Calculated properties

Compound  Symmetry  System  Theory  Remark  Volume [Å³ per atom]  experiment
MoMnGe  P-62m  -  PET-OMat-S (machine-learned potential)  doubtful: it relaxed to a cell whose proportions differ from the given one's by over 8%  14  -
Sn2Cd4Se3Te3  Cm  -  HSE06 hybrid DFT  -  33  -
Ga7NP3As3  R3m  -  DFT (PBEsol)  -  20  -
HgTa2O6  P42/mnm  -  HSE06 hybrid DFT  -  13  -
Mg5Pd4Fe  P4/mmm  -  DFT (PBEsol)  -  15  -
Sn2Ge3SSe4  R3m  -1.2% isotropic strain within the (10-10) plane  DFT (PBEsol)  -  23  -
SrSbO3  C2/m  -  DFT-LDA  -  14  -
TaPd7  Fm-3m  -  DFT (PBEsol)  -  15  -
Cr7Si  I4/mmm  -  DFT (PBEsol)  -  11  -
TiCoSi  Pnma  at 8 GPa  DFT (PBEsol)  -  12  -
Mg2Cd3Se3Te2  R3m  -  r2SCAN meta-GGA  -  30  -
CoAu5In2Bi2  P3m1  at 1 gigapascals  r2SCAN meta-GGA  -  22  -
B10N8AsP  C222  -  r2SCAN meta-GGA  -  7  -
ordered Cd0.4Zn0.6Se  I-4m2  +2.4% isotropic strain within the (001) plane  Stillinger-Weber (force field)  -  25  -
scheelite-type CaMoO4  I41/a  -0.8% biaxial strain in the (100) plane  BEEF-vdW  -  14  unstrained CaMoO4 (I41/a): volume 12.99 Å³/atom (298 K, diffraction)
Y2AsSb  P3m1  at 3 GPa  MACE-MPA-0 (machine-learned potential)  -  27  -
Hf4Si2CN  P-3m1  -  DFT (PBEsol)  -  15  -
Sn2Sb2Te3S2  Cm  -  r2SCAN meta-GGA  -  32  -
cubic perovskite cesium cadmium fluoride  Pm-3m  -  MS-B86bl  -  19  -
ZrPtSi  Pnma  [100] axis strained uniaxially by +3.6%  r2SCAN meta-GGA  -  17  unstrained ZrPtSi (Pnma): volume 16.17 Å³/atom (295 K, diffraction)
ZnGa2S4  P-3m1  at 2 GPa  rev-vdW-DF2  -  20  -
InAlBAs3  P3m1  P3m1-type order, 50% pairs of dissimilar atoms  r2SCAN meta-GGA  -  21  -
silicon ditelluride (SiTe2)  Pa-3  [111] axis strained uniaxially by +1.6%  PET-OMAD-S (machine-learned potential)  -  26  -
SrCu3Ge4O12  Im-3  -1% isotropic strain within the (001) plane  DFT (PBEsol)  -  10  -